Simulation summary

crystal; space group; theory; result; observed
Rb2Dy4Cu4S9; C2/m, monoclinic; r2SCAN shifted to the HSE06 gap; "refractive index at long wavelengths 2.47; electronic permittivity 6.10; refractive index at 589 nm 2.66; birefringence at long wavelengths 0.112; birefringence at 589 nm 0.159; onset of direct absorption at 1 per μm 2.90 eV"; -
SrInSe2; P1; r2SCAN+rVV10 shifted to the HSE06 gap; "refractive index at long wavelengths 2.49; electronic permittivity 6.20; refractive index at 589 nm 2.83; birefringence at long wavelengths 0.108; birefringence at 589 nm 0.280; onset of direct absorption at 1 per μm 1.81 eV"; -
Rb2PbTh2Te6; C2/m, monoclinic; r2SCAN+rVV10 shifted to the HSE06 gap; "refractive index at long wavelengths 2.57; electronic permittivity 6.61; refractive index at 589 nm 2.90; birefringence at long wavelengths 0.269; birefringence at 589 nm 0.449; onset of direct absorption at 1 per μm 2.72 eV"; -
CuF2·2H2O; C2/m; r2SCAN+rVV10 shifted to the HSE06 gap; "refractive index at long wavelengths 1.50; electronic permittivity 2.25; refractive index at 589 nm 1.51; birefringence at long wavelengths 0.145; birefringence at 589 nm 0.152; Abbe number 70"; refractive index = 1.522 (powder, at 589 nm, middle principal value, grain immersion)
K3Ac2PuO6; C2/m; r2SCAN shifted to the HSE06 gap; "refractive index at long wavelengths 1.87; electronic permittivity 3.51; refractive index at 589 nm 1.93; birefringence at long wavelengths 0.114; birefringence at 589 nm 0.146; onset of direct absorption at 1 per μm 2.70 eV"; -
SrBi2O6; P-31m, trigonal; r2SCAN shifted to the HSE06 gap; "refractive index at long wavelengths 2.01; electronic permittivity 4.04; refractive index at 589 nm 2.10; birefringence at long wavelengths 0.083; birefringence at 589 nm 0.087; Abbe number 14"; -
Ga2Sn2S5; Pna21, orthorhombic; r2SCAN shifted to the HSE06 gap; "refractive index at long wavelengths 2.71; electronic permittivity 7.35; refractive index at 589 nm 3.05; birefringence at long wavelengths 0.145; birefringence at 589 nm 0.311; onset of direct absorption at 1 per μm 2.42 eV"; -
CsSn; P-43n; r2SCAN shifted to the HSE06 gap; "refractive index at long wavelengths 2.83; electronic permittivity 8.00; refractive index at 589 nm 4.16; onset of direct absorption at 1 per μm 1.61 eV; computed onset above band gap 0.00 eV; onset of direct absorption at 10 per μm 2.03 eV"; -